When SnGeSi₂O₈ (P1, triclinic) is calculated with r2SCAN meta-GGA, the calculated bandgap is 3.71 eV.
We ran GGA-PBEsol on TiHfBiLiO₆ (F-43m, cubic) (at 9 GPa) and found that its calculated bandgap is 1.43 eV.
When ThSi (P6₃/mmc, hexagonal) ([0001] axis strained uniaxially by +3%) is calculated with DFT-LDA, the calculated bandgap is 0.00 eV.
We ran GGA-PBE on Al₄WTa (Cmmm, orthorhombic) and found that its calculated bandgap is 0.00 eV.
We ran GGA-PBEsol on MoHfN₂ (P-6, hexagonal) (+3% strain along the [0001] axis, no transverse cell relaxation) and found that its calculated bandgap is 0.00 eV.
When Zn₅S₂Se₂Te (R3m, rhombohedral) is calculated with PBE+D3, the calculated bandgap is 0.42 eV.
When a sheet of WMoS4 is calculated with HSEsol (remark: doubtful: the step to a band edge, which was taken from another method's bands, may not hold here), the calculated bandgap is 0.32 eV.
We ran GGA-PBE on GaCuSiO₄ (Cc, monoclinic) (under biaxial strain of +1% in the (001) plane) and found that its calculated bandgap is 0.78 eV.
When SnVS₂Se₂ (P3m1, trigonal) is calculated with r2SCAN+D3(BJ), the calculated bandgap is 0.00 eV.
When Y4MgZnS8 (F-43m) (at 0.5 GPa) is calculated with HSE06@PBE, the calculated bandgap is 2.20 eV.
When Zr₂GeSiO₈ (I-4, tetragonal) (under biaxial strain of +1% in the (100) plane) is calculated with HSE06@PBE, the calculated bandgap is 5.93 eV.
When Sc2InAlN4 (Cmmm) is calculated with r2SCAN0, the calculated bandgap is 3.11 eV.
We ran HSE06@PBE on NbGaC₂ (P6₃mc, hexagonal) and found that its calculated bandgap is 0.99 eV.
We ran GGA-PBE on Al₂YLaO₆ (I-42m, tetragonal) and found that its calculated bandgap is 3.68 eV.
We ran HSE06+D3(BJ) on Ti₂CaBaO₆ (P4/mmm, tetragonal) and found that its calculated bandgap is 3.24 eV.
When Cs₂GeSe₃ (C2/m, monoclinic) is calculated with PBE0, the calculated bandgap is 3.41 eV.
We ran PBE0@PBE on rock-salt KCl (Fm-3m, cubic) (under biaxial strain of -3.6% in the (001) plane) and found that its calculated bandgap is 7.29 eV. Experiment gives unstrained KCl (rocksalt, Fm-3m) a band gap of 8.4 eV.
We ran PBE0+D3(BJ)-ATM on ZnCdGaSc3O8 (R3m) (on the lattice of ZnCdGaAl3O8) and found that its calculated bandgap is 6.08 eV.
When YAlO3 (P63/mmc) (on the lattice of InAlO3) is calculated with HSE06@PBE, the calculated bandgap is 5.95 eV.
We ran PW91 on NbZr₂O₆ (Immm, orthorhombic) and found that its calculated bandgap is 0.00 eV.
When Ga₅AlN₆ (P-6m2, hexagonal) is calculated with r2SCAN+D3(BJ), the calculated bandgap is 1.78 eV.
When 2H-SiC (initially wurtzite) is calculated with HSE06@PBE, the calculated bandgap is 3.20 eV. When it is measured, the band gap is 3.2 eV (2H).
We ran GGA-PBEsol on Ru₄Nb₃Ti (Cmmm, orthorhombic) and found that its calculated bandgap is 0.00 eV.
When Re₂Na₂AsP (P4mm, tetragonal) (under biaxial strain of +3% in the (001) plane) is calculated with PW91, the calculated bandgap is 0.00 eV.
When a sheet of GaSbSeTe2 is calculated with r2SCAN meta-GGA, the calculated bandgap is 0.28 eV.
When double perovskite MoZnBa₂O₆ (at 4.5 GPa) is calculated with PBE+U, the calculated bandgap is 2.56 eV.
We ran HSE06@PBE on La₂O₃ (P6/mmm, hexagonal) (under biaxial strain of -1% in the (0001) plane) and found that its calculated bandgap is 2.84 eV. As measured, unstrained La2O3 (P-3m1) has a band gap of 5.4 eV.
We ran HSEsol on Sn₂SeTe (R-3m, rhombohedral) and found that its calculated bandgap is 0.00 eV.
When PbSnCs₂Cl₃Br₃ (Pm, monoclinic) (at 3 GPa) is calculated with HSE06@PBE, the calculated bandgap is 1.55 eV.
We ran HSE06 hybrid DFT on Ba₂CsAsBr₂ (P-6m2, hexagonal) and found that its calculated bandgap is 1.52 eV.
When Ga₂TeSe (R3m, rhombohedral) (at 8 GPa) is calculated with PBE+D2, the calculated bandgap is 0.00 eV. Experiment gives GaTe0.5Se0.5 (alloy, monoclinic, C2/m) a band gap of 1.8 eV (nanostructure, photoluminescence).
When Zn₄Mg₂Se₃Te₃ (P3m1, trigonal) is calculated with GGA-PBE, the calculated bandgap is 0.73 eV.